{"compound": "H₆Li₂OS₃", "space_group": "Cm", "method": "HSE06+D3", "density [g/cm³]": 1.317, "mean distance to the nearest neighbour [Å]": 1.380, "lattice constant a [Å]": 8.591, "lattice constant b [Å]": 9.754, "lattice constant c [Å]": 4.160, "β of the conventional cell [°]": 107.1}
{"compound": "plutonium monosilicide (PuSi)", "space_group": "Pnma", "experimental value": "volume 21.85 Å³/atom (diffraction)", "method": "PBEsol", "volume [Å³/atom]": 21}
{"compound": "Ga₂MgN₈P₂Zn₃", "space_group": "P1", "method": "HSE06", "theoretical band gap [eV]": 3.7}
{"compound": "rocksalt indium(III) phosphide", "space_group": "Fm-3m", "method": "HSE06", "density of states within about 0.4 eV of the Fermi level [states/eV per atom]": 0.408}
{"compound": "NiRh₅", "space_group": "P4/mmm", "system": "(110) surface, 5.7 Å thick film", "method": "BEEF-vdW", "remark": "doubtful: it includes the strain energy of another functional's geometry", "surface energy [J/m2]": 2.3}
{"compound": "C₅Nb₂WZr₂", "space_group": "Cm", "system": "neutral zirconium-site vacancy (site 1 of 2), 30-atom host supercell", "method": "LDA", "density of states within about 0.4 eV of the Fermi level [states/eV per atom]": 0.297}
{"compound": "post-titanite CaGe₂O₅", "method": "HSE06", "theoretical widest gap near the Fermi level [eV]": 4.881, "theoretical gap between filled and empty levels [eV]": 4.881}
{"compound": "Al₇As₃P₄", "space_group": "C2", "system": "substitutional selenium impurity at the phosphorus site (site 2 of 2), 1-in-8 replacement", "method": "LDA", "remark": "doubtful: it includes the strain energy of another functional's geometry", "substitution energy [eV]": 0.5}
{"compound": "permingeatite (Cu₃SbSe₄)", "system": "substitutional zirconium impurity at the antimony site, 1-in-4 replacement", "method": "r2SCAN+SOC", "remark": "doubtful: it includes the strain energy of another functional's geometry", "substitution energy [eV]": -3.2}
{"compound": "EuGe2-type barium silicide", "system": "(11-20) surface, 10.1 Å thick film", "method": "HSE06", "density of states within about 0.2 eV of the Fermi level [states/eV per atom]": 0.195}
{"compound": "Ge₂MgRh₂Sr", "space_group": "P4mm", "system": "neutral rhodium-site vacancy, 24-atom host supercell", "method": "HSE06", "density of states within about 0.4 eV of the Fermi level [states/eV per atom]": 0.331}
{"compound": "Cs₃O₄Re", "space_group": "I-42m", "system": "substitutional barium impurity at the cesium site (site 1 of 2), 1-in-12 replacement", "method": "HSE06", "theoretical widest gap near the Fermi level [eV]": 1.889, "theoretical gap between filled and empty levels [eV]": 0.000, "net spin moment of the cell [μB]": 1, "largest spin moment on one atom [μB]": 0.402}
{"compound": "BGa₃P₄", "space_group": "Pmm2", "method": "GFN1-xTB (tight binding)", "elastic Debye temperature [K]": 422.5}
{"compound": "Ge₃Si₂", "space_group": "I-4m2", "system": "neutral germanium-site vacancy (site 4 of 4), 30-atom host supercell", "method": "vdW-DF3-opt1", "theoretical gap between filled and empty levels [eV]": 0.000}
{"compound": "AlN₂Zr₃", "space_group": "P6₃/mmc", "system": "substitutional hafnium impurity at the zirconium site (6-fold site), 1-in-24 replacement", "method": "optB88-vdW", "remark": "doubtful: it includes the strain energy of another functional's geometry", "substitution energy [eV]": 0.0}
{"compound": "C₃Si₂Ti₅", "space_group": "R-3m", "system": "substitutional tungsten impurity at the titanium site (site 1 of 3), 1-in-20 replacement", "method": "PBEsol", "substitution energy [eV]": 1.0}
{"compound": "La6ZnIn", "space_group": "I4/mmm", "system": "(100) surface, 7.9 Å film", "method": "r2SCAN", "surface energy [J/m2]": 0.7}
{"compound": "Cs4Ca2Cl4I3Br", "space_group": "Amm2", "method": "HSE06", "volume [Å³/atom]": 41}
{"compound": "MgSe₂Zn", "space_group": "I-42d", "system": "(110) surface, 4.1 Å thick film", "method": "PBEsol", "ionization energy [eV]": 6.1}
{"compound": "Zr2V3Ir", "space_group": "R-3m", "system": "Pt substituting for Ir, 25% Pt", "method": "WC", "remark": "doubtful: the average over energy may be far from the value at the Fermi level itself, and can even change the other way", "density of states within about 0.4 eV of the Fermi level [states/eV per atom]": 0.938}
{"compound": "CuRhSi₂Zr", "space_group": "I-4m2", "system": "neutral zirconium on the copper site, 25-atom host supercell", "method": "r2SCAN", "density of states within about 0.4 eV of the Fermi level [states/eV per atom]": 0.325}
{"compound": "As₄Ca₂Cu₃Ni", "space_group": "P-4m2", "method": "PBEsol", "volume [Å³/atom]": 17}
{"compound": "Au₁₂CrIn₃", "space_group": "P4/mmm", "system": "substitutional silver impurity at the indium site (site 1 of 2), 1-in-6 replacement", "method": "r2SCAN+rVV10", "density of states within about 0.4 eV of the Fermi level [states/eV per atom]": 0.330, "spin polarisation near the Fermi level [%]": 1.30, "net spin moment of the cell [μB]": 8.874, "largest spin moment on one atom [μB]": 4.020}
{"compound": "Cd₂Hg₃S₅TeZn", "space_group": "P1", "method": "r2SCAN", "hole mass (harmonic mean over directions) [m_e]": 0.200, "energy of mixing from Cd2Zn4S5Te and Cd2Hg4S5Te in the P3 structure [meV/atom]": -1.240}
{"compound": "CdS₅SeZn₅", "space_group": "P2", "method": "Stillinger-Weber (force field)", "transverse speed of sound in a polycrystal [km/s]": 2.766, "elastic Debye temperature [K]": 332.7}
{"compound": "ZrTi2AgN", "space_group": "P4/mmm", "system": "neutral N interstitial, 30-atom cell, from the pure elements", "method": "PET-MAD-S 1.6 (machine-learned potential)", "formation energy [eV]": -2.8}
{"compound": "BaMgCu2", "space_group": "P63/mmc", "method": "PBEsol", "formation energy [eV/atom]": 0.0}
{"compound": "Heusler AlV₃", "system": "(110) surface, 4.2 Å thick film", "method": "MS-PBEl", "work function [eV]": 4.3}
{"compound": "CuLa₄Zn", "space_group": "P4/mmm", "system": "substitutional nickel impurity at the copper site, 1-in-4 replacement", "method": "r2SCAN-L", "density of states within about 0.4 eV of the Fermi level [states/eV per atom]": 1.315}
{"compound": "As₂CaCo₂", "space_group": "P4/nmm", "method": "PBEsol", "net magnetic moment [μB/atom]": 0.1}
{"compound": "BaGeP₂", "space_group": "I-42d", "system": "(110) surface, 10.2 Å thick film", "method": "HISS", "theoretical band gap [eV]": 2.0}
{"compound": "Ti6CN2O3", "space_group": "P-1", "method": "LDA", "density of states within about 0.4 eV of the Fermi level [states/eV per atom]": 0.413}